First-principles data

At the r2SCAN level, Cu substituting for Ni (5-fold site) in Y₂CoNi₃As₄ in C222 (substituted fraction x = 1/9) shows a cell parameter a of 5.793 Å, a b-axis lattice constant of 5.805 Å, a cell parameter along the c axis of 9.531 Å, an average of the 5 shortest interatomic distances from the doping site of 2.418 Å and a change in cell volume per atom of 0.748 %. According to r2SCAN, Bi substituting for Sn in AgCu₂SnSe₄ in I-42m (substituted fraction x = 1/4) has a cell parameter a of 5.804 Å, a cell parameter along the c axis of 11.46 Å, an average of the 4 shortest interatomic distances from the doping site of 2.714 Å and a change in cell volume per atom of 1.012 %. According to r2SCAN, ZrPdAs in P63/mmc has a cell parameter a of 4.173 Å and a cell parameter along the c axis of 14.29 Å. At the r2SCAN level, trimanganese silicide in Pmmn (remark: doubtful: the cell may not be fully relaxed) shows a cell parameter a of 4.222 Å, a b-axis lattice constant of 5.118 Å and a cell parameter along the c axis of 4.394 Å. According to r2SCAN, Ag₂Cr₃TaS₈ in P2/m (remark: not the ground state) has a cell parameter a of 6.021 Å, a b-axis lattice constant of 6.964 Å and a cell parameter along the c axis of 6.435 Å. According to r2SCAN, Sc₂InS in R-3m has a cell parameter a of 3.573 Å and a cell parameter along the c axis of 22.66 Å. According to r2SCAN, Al substituting for As in Pd₅CuAs in P4/mmm (substituted fraction x = 1/4) has a cell parameter a of 3.961 Å, a cell parameter along the c axis of 6.763 Å, an average of the 8 shortest interatomic distances from the doping site of 2.478 Å and a change in cell volume per atom of -0.254 %. According to r2SCAN, Te substituting for S in stannite Cu₂HgGeS₄ in I-42m (substituted fraction x = 1/16) has a cell parameter a of 5.551 Å, a cell parameter along the c axis of 10.58 Å, an average of the 4 shortest interatomic distances from the doping site of 2.594 Å and a change in cell volume per atom of 2.453 %. According to r2SCAN, Y substituting for Ca in Sr2CaCu2 in P4/mbm (1 in 6) has a cell parameter a of 8.047 Å, a cell parameter along the c axis of 4.595 Å, an average of the 4 shortest interatomic distances from the doping site of 3.155 Å and a change in cell volume per atom of -0.891 %. According to r2SCAN, Cd substituting for Cu in Cu₂MnGeS₄ in I-42m (substituted fraction x = 1/8) has a cell parameter a of 5.425 Å, a cell parameter along the c axis of 10.60 Å, an average of the 4 shortest interatomic distances from the doping site of 2.506 Å and a change in cell volume per atom of 2.627 %. According to r2SCAN, In substituting for Zn in YSc2Pd4Zn in R-3m (1 in 4) has a cell parameter a of 4.634 Å, a cell parameter along the c axis of 23.36 Å, an average of the 14 shortest interatomic distances from the doping site of 3.005 Å and a change in cell volume per atom of 0.580 %. According to PBEsol, AgBi₂S₃Cl in P2₁/m has a cell parameter a of 7.643 Å, a b-axis lattice constant of 3.968 Å, a cell parameter along the c axis of 10.69 Å, a ρ of 6.918 g cm⁻³, a mean distance to the closest neighbouring atom of 2.689 Å and a cell angle beta (conventional cell) of 103.2 deg. As measured, AgBi2S3Cl (P21/m) has a = 7.765, b = 3.999, c = 10.829 Å (X-ray diffraction, on the paper's own axes). At the r2SCAN level, Ag substituting for Pd (next to 2 Co and 10 Pd) in CoPd₇ in Fm-3m (substituted fraction x = 1/28) shows a cell parameter a of 7.779 Å, an average of the 12 shortest interatomic distances from the doping site of 2.768 Å and a change in cell volume per atom of 0.446 %. According to r2SCAN, Zn substituting for Ga in MgHfRhGa in F-43m (substituted fraction x = 1/8) has a cell parameter a of 6.437 Å, an average of the 8 shortest interatomic distances from the doping site of 2.772 Å and a change in cell volume per atom of -0.180 %. At the r2SCAN level, Ga₂AlN₂P in P6₃mc shows a cell parameter a of 3.365 Å and a cell parameter along the c axis of 16.72 Å. According to r2SCAN, Sn substituting for Pd in PdAl₂ in Fm-3m (substituted fraction x = 1/16) has a cell parameter a of 5.935 Å, an average of the 8 shortest interatomic distances from the doping site of 2.784 Å and a change in cell volume per atom of 1.671 %. According to r2SCAN, SrNiGe₃ in I4mm has a cell parameter a of 4.363 Å, a cell parameter along the c axis of 9.975 Å, a ρ of 6.371 g cm⁻³, a mean distance to the closest neighbouring atom of 2.547 Å and a shortest interatomic distance of 2.368 Å. At the r2SCAN level, CaCu11Si in P-1 shows a cell parameter a of 4.745 Å, a b-axis lattice constant of 6.367 Å and a cell parameter along the c axis of 6.404 Å. According to r2SCAN, NaLi₂CrO₄ in I-42m has a cell parameter a of 4.938 Å, a cell parameter along the c axis of 7.352 Å, a ρ of 2.832 g cm⁻³, a mean distance to the closest neighbouring atom of 1.848 Å and a shortest interatomic distance of 1.701 Å. At the r2SCAN level, In substituting for V in Ba2VS4 in I4/mmm (1 in 5) shows a cell parameter a of 4.736 Å, a cell parameter along the c axis of 15.86 Å, an average of the 6 shortest interatomic distances from the doping site of 2.565 Å and a change in cell volume per atom of 3.058 %. At the HSE06 level, I substituting for Cl in gold monochloride in I4₁/amd (6.25% I substitution) shows a cell parameter a of 7.189 Å, a cell parameter along the c axis of 9.098 Å, an average of the 2 shortest interatomic distances from the doping site of 2.546 Å and a change in cell volume per atom of 2.749 %. At the r2SCAN level, Zr substituting for Hf (site 1 of 3) in Hf₆TiN₇ in R-3m (5.56% Zr substitution) shows a cell parameter a of 3.181 Å, a cell parameter along the c axis of 54.34 Å, an average of the 6 shortest interatomic distances from the doping site of 2.282 Å and a change in cell volume per atom of 0.201 %. At the r2SCAN level, P substituting for Te (next to 5 Ba and 1 Sr) in Ba₄SrTe₅ in Fmmm (substituted fraction x = 1/15) shows a cell parameter a of 6.974 Å, a b-axis lattice constant of 6.966 Å, a cell parameter along the c axis of 34.84 Å, an average of the 6 shortest interatomic distances from the doping site of 3.392 Å and a change in cell volume per atom of -1.291 %. According to r2SCAN, V3Co2Ga2 in R-3m has a cell parameter a of 4.133 Å and a cell parameter along the c axis of 17.79 Å. According to PBEsol, Hf₂Mn₃Ge in R-3m has a cell parameter a of 4.884 Å and a cell parameter along the c axis of 12.24 Å. According to r2SCAN, ZrAl₂Si in I4/mmm has a cell parameter a of 3.843 Å and a cell parameter along the c axis of 9.008 Å. At the r2SCAN level, Pb substituting for Sn in Pd2CuSn in P4/mmm (1 in 8) shows a cell parameter a of 4.036 Å, a cell parameter along the c axis of 3.801 Å, an average of the 12 shortest interatomic distances from the doping site of 2.837 Å and a change in cell volume per atom of 0.739 %. At the r2SCAN level, Pd₂Cu₃ in C2/m shows a cell parameter a of 8.219 Å, a b-axis lattice constant of 3.752 Å and a cell parameter along the c axis of 5.825 Å. According to PBEsol, Lu substituting for Ti in rock-salt TiC in Fm-3m (1 in 16) has a cell parameter a of 4.325 Å, an average of the 6 shortest interatomic distances from the doping site of 2.236 Å and a change in cell volume per atom of 2.257 %. At the r2SCAN level, Sb substituting for Sn (site 1 of 2) in SnSiGe2 in P-4m2 (25% Sb) shows a cell parameter a of 4.146 Å, an average of the 4 shortest interatomic distances from the doping site of 2.660 Å and a change in cell volume per atom of 1.237 %. According to r2SCAN, S substituting for Te in Cd₄Se₃Te in Amm2 (substituted fraction x = 1/4) has a cell parameter a of 4.385 Å, a b-axis lattice constant of 8.766 Å, a cell parameter along the c axis of 12.38 Å, an average of the 4 shortest interatomic distances from the doping site of 2.555 Å and a change in cell volume per atom of -2.120 %. At the r2SCAN level, Pd substituting for W in Ba₂WO₅ in Pnma (substituted fraction x = 1/4) shows a cell parameter a of 7.404 Å, a b-axis lattice constant of 5.721 Å, a cell parameter along the c axis of 11.52 Å, an average of the 6 shortest interatomic distances from the doping site of 1.973 Å and a change in cell volume per atom of -0.628 %.